Computed values

2H-tungsten disulphide in P6_3/mmc
functional: rev-vdW-DF2
theoretical direct band gap: 1.802 eV
experimental value: smallest direct gap = 1.97 eV (roughly, as the A exciton's energy, at an unstated temperature, by spectroscopic ellipsometry, on exfoliated multilayer flakes)

LiMnAsO4 in I-4
functional: PET-OMat-S (machine-learned potential)
remark: without LO-TO splitting
highest optical phonon frequency at Γ: 761 cm^-1

(001) Co3Fe surface in C2/c, 6.1 Å film
functional: MACE-MPA-0 (machine-learned potential)
surface formation energy: 2.09 J m-2

pyrite-type HAlO2, F_O defect, 1 in 16
functional: GGA-PBEsol
substitution energy: 3.47 eV

(100) Ga2AlLi3O6 surface in C2/m, 8.4 Å film
functional: PBE+D3(BJ)
remark: doubtful: it includes the strain energy of another functional's geometry
surface formation energy: 2.58 J m-2

VWS4 in P-6m2
functional: PBE+D3(BJ)
unit cell dimension a: 3.149 Å
c lattice constant: 11.85 Å

(010) Ge5STe4 surface in Cm, 6.1 Å film
functional: GGA-PBE
CBM depth below vacuum: 4.23 eV

Cd2ZnS2Se in I-4m2, (100) surface, 6.1 Å film
functional: HSE06@PBE
theoretical direct band gap: 2.457 eV

(11-20) NbTaC surface in P3m1, 6.2 Å film
functional: GGA-PBEsol
surface formation energy: 3.65 J m-2

Ga3P3H2 in R3m, sheet, 2 layers
functional: DFT-LDA
remark: doubtful
ionization potential (IP): 2.91 eV

Si8C7Ge in Pm, V_Si^0 defect (site 4 of 8), 32-atom cell
functional: optB88-vdW
density of electronic states g(E) within roughly 0.4 eV on either side of the Fermi level: 0.131 states/eV per atom

(11-20) sodium niobium oxide surface in R3c, 5.5 Å film
functional: GGA-PBE
CBM depth below vacuum: 2.23 eV

Cd3TeSe2 in Cmc2_1
functional: GGA-PBE
cell volume per atom: 31.9 Å³/atom

In2GaSe4, neutral In vacancy (4-fold site) in a sheet, 28-atom cell
functional: PW91
remark: doubtful
density of electronic states g(E) within roughly 0.4 eV on either side of the Fermi level: 0.118 states/eV per atom

Pb2SnSe3 in P-3m1, (11-20) surface, 8.5 Å film
functional: RPBE
theoretical bandgap: 0.81 eV
experimental value: Pb2SnSe3 (alloy, Fm-3m): band gap = 0.1 eV (film, doped, 2 K, infrared Landau-level magneto-spectroscopy)

(010) AlGaInAs3 surface in Cm, 8.3 Å film
functional: GGA-PBEsol
ionization potential (IP): 5.13 eV